Computed values

At the r²SCAN level, ordered Rb₀.₆K₀.₄I [C2/m] shows a volume of 54.1 Å³/atom.
At the GGA-PBE level, PtBa [Cmcm] shows a formation energy of -0.75 eV/atom.
According to r²SCAN+rVV10, Fe₂CuNaO₄ [P2₁] has a magnetic moment of 0.00 μB/atom.
According to r²SCAN, MnCoGa2 [I4/mmm] has a largest atomic moment of 3.50 μB, a magnetisation of 0.00 T, a size of the spin polarisation at Fermi level of 0.0 % and a lead of parallel spins over the best other order of -82 meV per magnetic atom. Experimentally, MnCoGa2 (Fm-3m) has a saturation moment per atom of 0.335 μB (5 K, magnetometry).
At the GGA-PBE level, MnCr₂B₂ [P4/mbm] shows a formation energy of -0.44 eV/atom.
At the r²SCAN level, TlRu₂O₈P [C2] shows a lead of parallel spins over the best other order of -182 meV per magnetic atom.
According to GGA-PBE, Ni₁₁CeSb [Imm2] has a largest atomic moment of 0.20 μB, a magnetisation of 0.11 T, a size of the spin polarisation at Fermi level of 30 % and a lead of parallel spins over the best other order of 0.0 meV per magnetic atom.
According to HSE, Cu₂LuBS₄ [I-42m] has a calculated least direct gap of 0.89 eV.
At the GGA-PBEsol level, GaPt₂USi [P4/nmm] shows a volume of 17.3 Å³/atom.
At the HSE level, BiLi₂K [Fm-3m] shows a calculated band gap of 1.28 eV.
At the a learned potential, which relaxed it where DFT didn't level, GaPtTe₃ [R-3] shows a volume, as a learned potential alone relaxes it of 26.37 Å³ per atom, a formation energy, as a learned potential alone relaxes it of -0.315 eV per atom and an energy above rivals, as a learned potential alone relaxes it of 121 meV per atom.
According to r²SCAN, Be₂CrTi [P4/mmm] has a bulk modulus of 115 GPa.
At the HSE06+D3 level, AuLiNa₂O₂ [Ibam] shows a calculated least direct gap of 2.11 eV, a density of 6.24 g/cm³ and an energy above competing phases of 106 meV/atom.
At the r²SCAN+U+rVV10 level, FeMoCl6 [P2] shows a largest atomic moment of 4.02 μB, a magnetisation of 0.13 T and a lead of parallel spins over the best other order of -75.3 meV per magnetic atom.
According to r²SCANh, HgBaO₂ [P6₃/mmc] has a formation energy of -1.73 eV/atom.
According to r²SCAN, Mn₂CeSi₂ [I4/mmm] has a volume of 17.8 Å³/atom.
At the HSE level, Sr4TeS3 [R-3m] shows a calculated least direct gap of 2.90 eV.
At the r²SCAN level, Li2SrAg2 [I4/mmm] shows a magnetic moment of 0.00 μB/atom.
At the r²SCAN level, UN₂ [Pnma] shows a calculated band gap of 0.75 eV.
According to r²SCAN, Al₂Os₂SrB [P4/mmm] has a formation energy of -0.42 eV/atom.
At the r²SCAN+rVV10 level, K₂SiAs₂ [Ibam] shows a shear modulus of 12 GPa and a Young's modulus of 31 GPa.
At the r²SCAN+U level, Fe₅O₃H₃F₇ [P1] (remark: the magnetic order is undecided) shows a largest atomic moment of 3.46 μB, a magnetisation of 0.72 T and a lead of parallel spins over the best other order of -11 meV per magnetic atom.
At the HSE level, ScLu₃O₆ [R-3] shows a volume of 13.4 Å³/atom.
At the r²SCAN level, Eu2BeSi3 [Imm2] shows a magnetic moment of 0.00 μB/atom.